Computed values

Calculations on Nb3SiC (space group Cmcm) with PET-MAD-S 1.6 (machine-learned potential) (remark: without LO-TO splitting) yield a highest zone-center phonon frequency of 685 cm⁻¹. With GGA-PBEsol, we obtain for cubic LuF₃ (lutetium trifluoride) (space group Pm3̄m) (remark: without LO-TO splitting) a highest zone-center phonon frequency of 434 cm⁻¹. As measured, LuF3 (Pnma) has a highest zone-centre phonon of 528 cm⁻¹ (295 K, polarized Raman). Calculations on Li2LaNi (space group Cmcm) with PET-OMat-S (machine-learned potential) (remark: doubtful: it relaxed to a cell whose proportions differ from the given one's by over 8%; without LO-TO splitting) yield a highest zone-center phonon frequency of 372 cm⁻¹. Calculations on trigonal C₆H₁₆ClN (space group P31c) (at 1 gigapascals) with rVV10 (remark: without LO-TO splitting) yield a highest zone-center phonon frequency of 3059 cm⁻¹. Calculations on trigonal RaMnTeO₆ (space group P312) with SCAN (remark: without LO-TO splitting) yield a highest zone-center phonon frequency of 690 cm⁻¹. Calculations on tetragonal SbB₄N₅ (space group I4̄) with GGA-PBEsol (remark: without LO-TO splitting) yield a highest zone-center phonon frequency of 964 cm⁻¹. With GGA-PBEsol, we obtain for tetragonal NaBeAs (space group P4/nmm) (remark: without LO-TO splitting) a highest zone-center phonon frequency of 534 cm⁻¹. Calculations on orthorhombic Lu₂TaN₃O (space group Immm) with GGA-PBEsol (remark: without LO-TO splitting) yield a highest zone-center phonon frequency of 811 cm⁻¹. With r²SCAN, we obtain for tetragonal Ca₃LaPd₄ (space group P4/mmm) (remark: without LO-TO splitting) a highest zone-center phonon frequency of 241 cm⁻¹. Calculations on Nb2CoSi3 (space group Cmmm) with PET-OMat-S (machine-learned potential) (remark: without LO-TO splitting) yield a highest zone-center phonon frequency of 387 cm⁻¹. With MACE-MPA-0+D3(BJ) (machine-learned potential), we obtain for tetragonal Cs₃Ag₂I (space group P4/mmm) (remark: without LO-TO splitting) a highest zone-center phonon frequency of 72 cm⁻¹. Calculations on trigonal PdAuAg₂ (space group P3̄m1) with GGA-PBEsol (remark: without LO-TO splitting) yield a highest zone-center phonon frequency of 217 cm⁻¹.